First-principles data

Compound, Symmetry, Case, Functional, Remark, Result, expt.
ordered Ga0.5Al0.5N, R3m, "carbon-on-nitrogen substitution (C_N) (next to 1 Al and 3 Ga), 1 out of 16", r2SCAN+rVV10, -, substitution energy 4.1 eV, -
Rb2VCl3F, Immm, -, r²SCAN, not the ground state; doubtful, electron effective mass 1.01 electron masses, -
(110) Cu7Ag surface, P4/mmm, d_slab = 9.2 Å, r²SCAN, -, density of states within about 0.2 eV of the Fermi level 0.275 states/eV per atom, -
ordered Sc0.75Al0.25N, Pmmn, -, HSE03, -, computed smallest direct gap 1.141 eV, -
La3Au8In3, P-1, "neutral Au vacancy (5-fold site), 28-atom cell, from the pure elements", PET-OMat-S (machine-learned potential), -, formation energy 0.8 eV, -
Hg2Ag3CuSi2S8, P1, -, HSE, -, density 5.252 g/cm³; mean distance to the nearest neighbour 2.271 Å; lattice constant a 6.537 Å; lattice constant b 6.903 Å; lattice constant c 7.714 Å; mean distance from Cu to its 4 nearest neighbours 2.368 Å, -
Cu4AgCa2As3, P-4m2, "neutral copper-on-arsenic antisite (Cu_As) (4-fold site), 30-site supercell", GGA-PBEsol, -, density of states within about 0.4 eV of the Fermi level 0.315 states/eV per atom, -
(100) AlWO4 surface, Cmmm, d_slab = 6.3 Å, HSE, "doubtful: the k-mesh, or the interpolation on it, may be too coarse", work function 7.3 eV, -
ZrCuNaTe3, Pnma, -, r²SCAN, -, lattice constant a 14.65 Å; lattice constant b 4.111 Å; lattice constant c 11.07 Å; density 5.582 g/cm³; mean distance to the nearest neighbour 2.807 Å; shortest distance between two atoms 2.610 Å, "a = 14.34, b = 4.06, c = 10.93 Å (single crystal, 113 K, single-crystal X-ray diffraction, on the paper's own axes)"
FeScSi, P-62m, -, r2SCAN+SOC, -, "density of states within about 0.4 eV of the Fermi level 0.762 states/eV per atom; largest spin moment on one atom 2.132 μB; largest orbital moment on one atom, in size 0.059 μB", -
Ni3V, Pmmn, -, r²SCAN, -, lattice constant a 4.066 Å; lattice constant b 4.924 Å; lattice constant c 4.339 Å; density 8.679 g/cm³; mean distance to the nearest neighbour 2.459 Å; shortest distance between two atoms 2.456 Å, -
Pd2GeSi, P4mm, -, GGA-PBEsol, -, density of states within about 0.2 eV of the Fermi level 0.251 states/eV per atom; mean Fermi velocity 7.247 10⁵ m/s; shear modulus (Hill average) 48.37 GPa; Young's modulus (Hill average) 131.6 GPa; elastic constant C11 172.3 GPa; elastic constant C12 156.1 GPa, -
Ag5La, F-43m, "neutral silver-on-lanthanum antisite (Ag_La), supercell size: 24 atoms, chemical potential limit: La-rich", DFT-LDA, doubtful: it includes the strain energy of another functional's geometry, formation energy 3.3 eV, -
ordered PbS0.75Se0.25, Pmmm, "tellurium-on-selenium substitution (Te_Se), 1 out of 4", rVV10, -, substitution energy 0.7 eV, -
(100) CoYGe2 surface, Cmcm, d_slab = 4.1 Å, GGA-PBEsol, -, computed band gap 0.0 eV, -
(110) Mo3Ti5 surface, P4/mmm, d_slab = 4.5 Å, r²SCAN, -, work function 4.5 eV, -
ordered Sn0.4Si0.1Ge0.5, Cm, -, r2SCAN+SOC, -, density of states within about 0.4 eV of the Fermi level 0.061 states/eV per atom, -
(010) SrI2 surface, Pbca, d_slab = 7.6 Å, HSE, -, computed band gap 4.6 eV, -
HfFePtAl, F-43m, -, MACE-MPA-0 (machine-learned potential), -, longitudinal speed of sound in a polycrystal 4.240 km/s; transverse speed of sound in a polycrystal 1.845 km/s; elastic Debye temperature 251.6 K, -
Sm3SbO3, C2/m, -, GGA-PBEsol, -, magnetic moment 2.2 μB per atom, -
GaCd2AgTe4, Pm, -, GGA-PBEsol, -, formation energy -0.2 eV per atom, -
(10-10) Zn3CuAu2Sc3 surface, P-62m, d_slab = 6.1 Å, HSE, doubtful: it includes the strain energy of another functional's geometry, surface energy 1.5 J/m², -
ordered Ta1.5Nb0.5MnRu3, I4mm, -, r²SCAN, -, magnetic moment 0.8 μB per atom, -
MoTa8, I4/mmm, "neutral carbon in an interstitial position (C_i), 27-site supercell", GGA-PBEsol, doubtful, density of states within about 0.4 eV of the Fermi level 1.015 states/eV per atom, -
Sn2Si5Ge7, P1, "P substituting for Ge (site 2 of 7), 1 in 14", MACE-MPA-0 (machine-learned potential), -, substitution energy -0.4 eV, -
Pt6WV, P-6m2, -, PBEsol+DMFT, -, largest lasting moment of a d shell in the paramagnet 0.670 μB; largest instantaneous moment of a d shell 1.982 μB, -
InTl3Sc4Se8, R-3m, -, r²SCAN, doubtful, electron effective mass 0.84 electron masses, -
Ga2Fe2S5, P6_3/mmc, "two-dimensional crystal, number of layers: 2", r²SCAN, not the ground state, spin polarisation near the Fermi level -99.41 %; largest spin moment on one atom 3.550 μB, -
NbTi, P4/nmm, -, GGA-PBEsol, -, density of states within about 0.2 eV of the Fermi level 1.675 states/eV per atom; mean Fermi velocity 3.274 10⁵ m/s, -
PtCu5, P2/m, "(001) surface, 12.5 Å film", MEAM (force field), -, surface energy 1.1 J/m², -
Sc4O, C2/c, -, r²SCAN, -, lattice constant a 6.474 Å; lattice constant b 11.53 Å; lattice constant c 5.201 Å, -
YAsTe, P4/nmm, "neutral yttrium vacancy defect (Vac_Y), 48-site supercell", r²SCAN, -, mean outward shift of the defect site's first shell of neighbours -0.104 Å; largest shift of a host atom 0.246 Å, -